{"compound": "(101) As2Fe2Sr surface", "space_group": "I4/mmm, no. 139", "system": "7.4 Å thick film", "method": "GGA-PBE", "remark": "doubtful", "work function Φ [eV]": 3.40}
{"compound": "STeW", "space_group": "P63mc, no. 186", "system": "nanosheet, 5-layer", "method": "vdW-DF-cx", "remark": "doubtful", "work function Φ [eV]": 3.29}
{"compound": "TiWAl4", "space_group": "Amm2", "system": "(010) surface, 9.6 Å film", "method": "LDA", "work function Φ [eV]": 4.51}
{"compound": "(11-20) Al2Si2Sr surface", "space_group": "P-3m1, no. 164", "system": "6.3 Å thick film", "method": "GGA-PBEsol", "work function Φ [eV]": 3.82}
{"compound": "TaSi2", "system": "(0001) film, about 11 Å thick", "method": "GGA-PBEsol", "work function Φ [eV]": 4.28}
{"compound": "(001) Bi2Ni3Sn2 surface", "space_group": "C2/m, no. 12", "system": "5.2 Å thick film", "method": "GGA-PBEsol", "work function Φ [eV]": 4.12}
{"compound": "corundum V2O3", "space_group": "R-3c", "system": "(0001) surface, 9.5 Å film", "method": "GGA-PBEsol", "work function Φ [eV]": 3.31, "experiment": "V2O3 (R-3c): work function 4.9 eV (average for clean surface)"}
{"compound": "(100) BaSi surface", "space_group": "Cmcm, no. 63", "system": "7.4 Å thick film", "method": "r²SCAN", "work function Φ [eV]": 3.14}
{"compound": "(11-20) CGa2O surface", "space_group": "P3m1, no. 156", "system": "10.0 Å thick film", "method": "GGA-PBE", "work function Φ [eV]": 4.94}
{"compound": "(001) K2NiF4-type Ba2O4Ru surface", "space_group": "I4/mmm, no. 139", "system": "6.7 Å thick film", "method": "GGA-PBEsol", "work function Φ [eV]": 2.05}
{"compound": "(001) MoTe2 surface", "space_group": "Pa-3, no. 205", "system": "10.1 Å thick film", "method": "GGA-PBE", "remark": "doubtful: the cells may differ in a second way, such as a distortion that only some of them made, so their differences needn't come from the stated change", "work function Φ [eV]": 4.60, "experiment": "MoTe2 (2H, P63/mmc): work function 4.8 eV ((001) face, 300 K, photoelectron spectroscopy)"}
{"compound": "(100) Al4Cu3 surface", "space_group": "C2/m, no. 12", "system": "17.4 Å thick film", "method": "r²SCAN", "work function Φ [eV]": 4.36}
{"compound": "(0001) Cu3InO2 surface", "space_group": "R-3m, no. 166", "system": "9.7 Å thick film", "method": "GGA-PBEsol", "work function Φ [eV]": 4.57}
{"compound": "(10-10) GeMnPd surface", "space_group": "P-62m, no. 189", "system": "16.3 Å thick film", "method": "r²SCAN", "work function Φ [eV]": 4.48}
{"compound": "MnCoPdNi", "space_group": "Pmm2", "system": "(110) surface, 6.4 Å film", "method": "revPBE", "work function Φ [eV]": 4.46}
{"compound": "YNiSi3", "space_group": "Cmmm", "system": "(100) surface, 3.9 Å film", "method": "GGA-PBEsol", "work function Φ [eV]": 4.40}
{"compound": "(100) InN2Sc surface", "space_group": "C2/m, no. 12", "system": "4.8 Å thick film", "method": "GGA-PBE", "work function Φ [eV]": 3.13}
{"compound": "ScIn3C3", "space_group": "P-6m2", "system": "(11-20) surface, 7.6 Å film", "method": "GGA-PBEsol", "work function Φ [eV]": 3.76}
{"compound": "(110) B4Cr surface", "space_group": "Immm, no. 71", "system": "4.9 Å thick film", "method": "GGA-PBE", "remark": "doubtful", "work function Φ [eV]": 5.18}
{"compound": "(111) CdMg3 surface", "space_group": "Pm-3m, no. 221", "system": "7.6 Å thick film", "method": "GGA-PBEsol", "work function Φ [eV]": 3.92}
{"compound": "(0001) In3Ni2 surface", "space_group": "P-3m1, no. 164", "system": "10.7 Å thick film", "method": "GGA-PBE", "work function Φ [eV]": 4.12}
{"compound": "(11-20) CGeSi2 surface", "space_group": "P3m1, no. 156", "system": "3.4 Å thick film", "method": "GGA-PBEsol", "work function Φ [eV]": 4.55}
{"compound": "Zr3Al", "space_group": "P63/mmc", "system": "(0001) surface, 10.0 Å film", "method": "r²SCAN", "work function Φ [eV]": 4.04}
{"compound": "(010) GeSiTi surface", "space_group": "Fdd2, no. 43", "system": "4.3 Å thick film", "method": "GGA-PBE", "work function Φ [eV]": 4.04}